{"formula": "CuBr-IV", "sg": "P4/nmm", "case": "scheme: MBD-FI, parts: layers", "xc": "PBE+MBD-FI", "atomic volume (PBE+MBD-FI) [Å3/atom]": 21.69, "exfoliation energy per unit area at the PBE+MBD-FI level [meV Å⁻²]": 13.8, "expt.": "CuBr (F-43m): volume 23.03 Å³/atom (diffraction)"}